Simulation summary

| Compound | Symmetry | Case | Method | Remark | VBM depth below vacuum [eV] | measured |
|---|---|---|---|---|---|---|
| Ba3Sc2WO9 | P-3m1 | (10-10) surface, ending in half a plane of O over BaSc, from the bulk band edges | r2SCAN | - | 6.30 | - |
| ordered Ga0.75Al0.25N (11-1) | Cm | GaAlN2 termination above Ga2N2, from the bulk band edges | HSE06 | - | 6.44 | - |
| Sm(NH2SO3)3·2H2O (01-1) | P-1 | O (out of HO) termination above H, H (out of HO) and O, from the bulk band edges | HSE06 | 4f levels left out | 8.95 | - |
| HfSe2S (001) | P21/m | 2 Se termination above Hf, from the bulk band edges | r2SCAN+rVV10 | - | 5.78 | - |
| defect chalcopyrite cadmium gallium selenide (112) | - | 1.5 Se (out of 2 Se) termination above CdGa2, from the bulk band edges | HSE06 | - | 6.84 | - |
| dicalcium cuprate (110) | Immm | Ca2CuO2 termination above O, from the bulk band edges | r2SCAN | - | 3.50 | - |
| SiO2 | I-43m | (100) surface, ending in half a plane of O over Si, from the bulk band edges | r2SCAN | - | 10.62 | SiO2 (amorphous): ionisation energy 9.4 eV |
| boron thiophosphate (010) | I222 | 2 S termination above BP, from the bulk band edges | HSE06 | - | 6.58 | - |
| Cu3TaTe4 | P-43m | (100) surface, ending in half a plane of Cu over 2 Te, from the bulk band edges | HSE06 | - | 4.76 | - |
| Cs2KRh(CN)6 (10-1) | P21/c | N termination above CN and CN, from the bulk band edges | HSE06 | - | 8.71 | - |
| Ga7AlO12 | P-1 | (001) surface, ending in O over 2 Ga, O and 2 O, from the bulk band edges | r2SCAN | - | 7.38 | - |
| orthorhombic cesium lead tribromide (101) | - | Br termination above Cs, from the bulk band edges | HSE06 | - | 6.56 | CsPbBr3 (perovskite, Pnma): ionisation energy 5.5 eV (film, ultraviolet photoelectron spectroscopy) |
| In2SeS2 | I41md | (100) surface, ending in half a plane of S over In, from the bulk band edges | r2SCAN+rVV10 | - | 6.09 | - |
| Ag3Sn2Ge3P6 | I-43m | (211) surface, ending in Ag over Ge2P2, from the bulk band edges | r2SCAN | - | 4.45 | - |
| CuAlTeO6 (101) | P42nm | O termination above Cu, O, O and Te, from the bulk band edges | HSE06 | - | 8.35 | - |
| C11H11NO5Zn (-111) | P-1 | 3 H termination above OH3, from the bulk band edges | HSE06 | - | 6.94 | - |